DFT results

Sn2SSe3 [P3m1] by rev-vdW-DF2 → V/N 24.3 Å³/atom
Li7Ni3 [C2/m] by N12 → V/N 12.8 Å³/atom
C8H6Te2 [No. 14], at 2 GPa by rVV10 → V/N 12.0 Å³/atom
Zr2Nb2C3 [C2/m] by HISS → V/N 13.5 Å³/atom
RbSc5Te8 [No. 12], -2% uniaxial strain along [100] by MACE-MPA-0+D3(BJ) (machine-learned potential) → V/N 29.9 Å³/atom
W6CoPtNi4 [No. 38] by OFR2 → V/N 13.3 Å³/atom
CmPt2 [No. 227], at 3 GPa by GGA-PBEsol → V/N 18.2 Å³/atom
PdPtB [Pmn21] by r²SCAN → V/N 12.9 Å³/atom
AgCO3 [R-3c], +1% biaxial strain in the (0001) plane by r²SCAN → V/N 11.4 Å³/atom
Ca2Si3O8 [No. 12] by TM → V/N 10.5 Å³/atom
TlPbGeO3F [No. 187], at 10 GPa by HSE → V/N 17.3 Å³/atom
ordered In0.5Ga0.5P0.5Sb0.5 [No. 17], +3% biaxial strain in the (001) plane by GGA-PBEsol → V/N 27.6 Å³/atom
NaCl-type gallium antimonide by WC → V/N 23.2 Å³/atom
TlGeP [No. 156] by r²SCAN → V/N 26.0 Å³/atom
SrMg2Pd [No. 63] by HSE → V/N 25.6 Å³/atom
ScZr5 [No. 8], at 0.5 GPa by r²SCAN → V/N 23.4 Å³/atom
Be3HgSe4 [No. 215] by DFT-LDA → V/N 19.1 Å³/atom
InGa5P2As4 [No. 156] by N12 → V/N 22.4 Å³/atom
C20H28Br2O4 [No. 14], at 2 GPa by optB88-vdW → V/N 8.5 Å³/atom; vs measured: C20H28Br2O4 (P21/c) at ambient pressure: volume = 9.72 Å³/atom (100 K, diffraction)
Y4AsSb2Se [No. 10] by DFT-LDA → V/N 25.2 Å³/atom
TiPt3Ag2 [No. 65] by r²SCAN → V/N 15.7 Å³/atom
Ba4Bi2S [No. 139] by r2SCAN+D4 → V/N 44.6 Å³/atom
rocksalt beryllium oxide by DFT-LDA → V/N 5.7 Å³/atom; vs measured: BeO (P63mc): volume = 6.90 Å³/atom (diffraction)
LaRuC2 [No. 38] by PET-OMAD-S (machine-learned potential) → V/N 14.9 Å³/atom